Calculated properties

* PdNiIn$_2$Bi (P3m1, No. 156), +2.25% equibiaxial strain in (10$\bar{1}$0), other strain components zero: vdW-DF3-opt1 density of states within about 0.2 eV of the Fermi energy 0.528 states/eV per atom
* Hf4MnRh3 (P4/mmm), +2.4% uniaxial strain along [110], other dimensions held: r²SCAN density of states within about 0.2 eV of the Fermi energy 0.551 states/eV per atom, uniaxial stress σ (positive in tension) 6.093 GPa
* Pt$_3$Si$_4$ (C2/m, No. 12): r²SCAN density of states within about 0.2 eV of the Fermi energy 0.318 states/eV per atom
* VMnFeAl (F$\bar{4}$3m, No. 216): r²SCAN (remark: doubtful) density of states within about 0.2 eV of the Fermi energy 0.822 states/eV per atom, mean magnitude of the group velocity on the Fermi surface 2.611 10⁵ m/s, near-E$_F$ spin polarization -27.49 %, maximum local spin moment 3.293 μ_B
* Eu$_2$Pt$_6$Si (C2/m, No. 12): GGA-PBEsol density of states within about 0.2 eV of the Fermi energy 2.223 states/eV per atom, near-E$_F$ spin polarization 83.51 %, isotropic shear modulus μ (Hill approximation) 57.99 GPa, E$_{Hill}$ 156.1 GPa, maximum local spin moment 6.530 μ_B, VRH Poisson's ratio 0.345
* TiSn$_2$S$_6$ (R$\bar{3}$, No. 148): DFT-LDA density of states within about 0.2 eV of the Fermi energy 0.153 states/eV per atom
* TiCoNi (I4mm, No. 107), P = 7.5 GPa: r²SCAN density of states within about 0.2 eV of the Fermi energy 0.700 states/eV per atom, mean magnitude of the group velocity on the Fermi surface 2.134 10⁵ m/s, near-E$_F$ spin polarization -5.45 %, maximum local spin moment 1.429 μ_B
* Hf2FeN (P63/mmc), on the lattice of Hf2GaN: LDA (VWN) density of states within about 0.2 eV of the Fermi energy 0.648 states/eV per atom, near-E$_F$ spin polarization -12.09 %, maximum local spin moment 1.468 μ_B
* Zr$_2$PdMn$_3$Al$_2$ (P3m1, No. 156), -1.6% (10$\bar{1}$0) biaxial strain: r²SCAN density of states within about 0.2 eV of the Fermi energy 0.470 states/eV per atom, near-E$_F$ spin polarization -26.86 %, maximum local spin moment 3.851 μ_B
* WIrCoCu (F$\bar{4}$3m, No. 216), P = 2 GPa: HSE density of states within about 0.2 eV of the Fermi energy 0.425 states/eV per atom, near-E$_F$ spin polarization 70.26 %, maximum local spin moment 1.693 μ_B
* L21 NbCo$_2$Al, P = 4 GPa: GAM density of states within about 0.2 eV of the Fermi energy 0.250 states/eV per atom, mean magnitude of the group velocity on the Fermi surface 3.593 10⁵ m/s, near-E$_F$ spin polarization 94.82 %, maximum local spin moment 1.136 μ_B; vs expt.: NbCo2Al (Fm-3m) at ambient pressure: ordered moment 0.67 μB (for Co)
* Nb$_5$Cr$_2$ (R$\bar{3}$m, No. 166), lattice fixed to that of Nb$_5$Mo$_2$: GGA-PBEsol density of states within about 0.2 eV of the Fermi energy 1.197 states/eV per atom